* (H2O2)(Br2) (P21/c): HSE06 hybrid DFT calculated band gap 3.60 eV
* TeI2 (P-3m1): HSE06 hybrid DFT calculated band gap 1.67 eV
* trigonal CoMnS2 (P-3m1, no. 164): r2SCAN meta-GGA cohesive energy 4.13 eV/atom
* tetragonal CsInO2 (P4/nmm, no. 129): r2SCAN+rVV10 magnetic moment 0.00 μB per atom
* hexagonal delafossite AgFeO2: G0W0@HSE06 least direct gap within one spin by G0W0 from HSE06 3.04 eV, splitting of the conduction edge between the spins by G0W0 from HSE06 0.00 eV, band gap by G0W0 from HSE06 2.96 eV, splitting of the valence edge between the spins by G0W0 from HSE06 0.00 eV; vs experiment: AgFeO2 (3-layer polytype, R-3m): optical gap = 1.82 eV (powder, diffuse reflectance)
* tetragonal ordered Ba0.5Ca0.5Te (P4/nmm, no. 129): r2SCAN+rVV10 magnetic moment 0.00 μB per atom
* tetragonal Gd2Ge2In (P4/mbm, no. 127): r2SCAN meta-GGA density 8.18 g/cm³, energy above competing phases -16 meV/atom, cohesive energy 4.42 eV/atom, states at Fermi level 0.50 per eV per atom
* ScCrB4 (Cmmm): DFT (PBE) bulk modulus 222 GPa
* double perovskite Ba2MoNiO6: r2SCAN+U magnetic moment 0.00 μB per atom
* orthorhombic Bi2Cs2Ti (Ibam, no. 72): DFT (PBE) density 5.04 g/cm³, energy above competing phases -5 meV/atom, cohesive energy 2.68 eV/atom
* Fe2OCl4 (C2/m): HSE06 hybrid DFT calculated band gap 2.95 eV
* orthorhombic Cs2FeO4 (Pnma, no. 62): r2SCAN+U (remark: the magnetic order is undecided) magnetic moment 0.00 μB per atom